* Zr-Ni-Ag compound Zr2Ni2Ag (space group P4/mbm, no. 127), (101) surface, NM calculation: DFT-r2SCAN surface energy 1.97 J/m2
* TiV2O7 (titanium vanadium oxide) (space group Pa-3, no. 205), Ti-site Sc: the study of a defect (r2SCAN, along one configuration coordinate) full width at half-maximum (FWHM) of the defect-related PL band at 300 K 0.61 eV, defect Huang-Rhys factor S 9.8
* Pb2MoO5 (space group C2/m): DD-RSH-CAM with spin-orbit coupling calculated bandgap energy 4.58 eV [measured: band gap 4.25 eV (single crystal, optical absorption edge)]
* S4SbSc6 (space group Cmcm, no. 63): r2SCAN+rVV10 total magnetic moment per atom 0.00 μB per atom
* Pr2Sn3Bi (space group Cmmm), (010) surface: DFT-r2SCAN surface energy 0.61 J/m2
* CaCoOTe(11-20) slab (space group P63mc, no. 186): r2SCAN+rVV10 surface energy 0.68 J/m2
* LaRh3Si2 (space group Imma): DFT-r2SCAN bulk modulus 176 GPa
* Y6In2O (yttrium indium oxide) (space group Fm-3m, no. 225): DFT-PBEsol total magnetic moment per atom 0.00 μB per atom
* NaTlTe (sodium thallium telluride) (space group P4/nmm, no. 129): r2SCAN+rVV10 shear modulus G 9 GPa, modulus of elasticity 24 GPa
* GaO (gallium oxide) (space group P63/mmc, no. 194), NM calculation: DFT-HSE06 formation energy from the elements -1.51 eV per atom
* SrZn2O3 (strontium zinc oxide) (space group Pnma, no. 62): DFT-r2SCAN formation energy from the elements -2.02 eV per atom
* ScGa3O6 (scandium gallium oxide) (space group R3, no. 146): r2SCAN+U crystal density 5.73 g/cc, energy above the lowest-energy combination of other phases 48 meV atom⁻¹
* AsNdOZn (space group P4/nmm, no. 129): DFT-HSE06 crystal density 6.72 g/cc, energy above the lowest-energy combination of other phases -78 meV atom⁻¹
* Th3P2Te (space group P63/mmc), (0001) surface: RPBE energy of hydrogen adsorption with the revised Perdew–Burke–Ernzerhof (RPBE) functional -1.00 eV, energy of sulfur adsorption with the revised Perdew–Burke–Ernzerhof (RPBE) functional -3.72 eV, difference in energy of adsorption (H minus S) at the GGA-RPBE level 2.73 eV
* ErPdTl (space group P-62m): DFT-r2SCAN cell volume per atom 21.5 Å^3/atom [measured: volume 21.24 Å³/atom (diffraction)]
* Y6Bi17VO36 (yttrium bismuth vanadium oxide) (space group P1, no. 1), (100) surface: DFT-r2SCAN (remark: perhaps lowered by a distortion) surface energy 0.45 J/m2
* InAlS3 (indium aluminum sulfide) (space group P61, no. 169): DFT-r2SCAN cell volume per atom 23.8 Å^3/atom
* Sc2SnTe4 (scandium tin telluride) (space group Pnma, no. 62): derived from HSE06, and from the study of doping limits (r2SCAN+rVV10, against HSE06's band edges) energy difference between the n-type and p-type doping limits 0.66 eV
* Ag2SnTe2Se (space group Cmc21), interstitial Ni: the study of a defect (r2SCAN+rVV10, against HSE06's band edges) ΔHf of the defect at EF = E_VBM + Eg/2 in its most favorable growth limit 1.50 eV, midgap interstitial formation energy E_form relative to the elemental phase 0.77 eV
* Th2Zr3Si4 (thorium zirconium silicide) (space group P21/c, no. 14), (110) surface: RPBE (remark: on the ThSi2 side of (110), next to Si, Th and Zr) activation barrier Ea for N2(ads) dissociation calculated with the RPBE functional 0.88 eV, ETS for N2 dissociation in RPBE -1.1 eV, E_ads(dissociated N2, adjacent fragments, RPBE) -3.85 eV
* ScInTe3 (scandium indium telluride) (space group R3m, no. 160): DFT-HSE06 calculated Eg (direct) 1.41 eV, calculated Eg (with SOC) 0.90 eV
* beta-LaSc3(BO3)4 (space group R32): TASK calculated smallest vertical gap minus fundamental gap at the TASK level 0.00 eV
* LuBiO2 (space group R-3m), interstitial C: DFT-r2SCAN binding energy for single-C insertion -3.28 eV, lattice volume expansion due to a single carbon interstitial 3.6 Å^3, net spin moment change of the simulation cell after inserting one carbon atom 0.00 μ_B
* Th-Au-Ga compound Th2AuGa3 (space group P-6m2, no. 187): DFT-r2SCAN cell volume per atom 22.8 Å^3/atom